With DFT-PBE, we obtain for TaB2 (tantalum diboride) (P6_3/mmc) an atomic volume of 9.8 Å^3/atom. In experiments on TaB2 (P6/mmm), the volume is 8.81 Å³/atom (diffraction).

With rigid-ion Morse (force field), we obtain for BaSrTi2O6 (BST50) (Pmm2) (remark: doubtful) an atomic volume of 12.4 Å^3/atom.

Calculations on alpha-pentatantalum trisilicide with SevenNet-l3i5 (machine-learned potential) yield an atomic volume of 16.1 Å^3/atom. Experimentally, it has a volume of 15.76 Å³/atom (diffraction).

Calculations on 1T-tin diselenide (P-3m1) (-1.5% strain applied along the [1-100] axis) with PBE+D3(BJ) yield an atomic volume of 25.4 Å^3/atom. Experimentally, unstrained SnSe2 (P-3m1) has a volume of 25.74 Å³/atom (diffraction).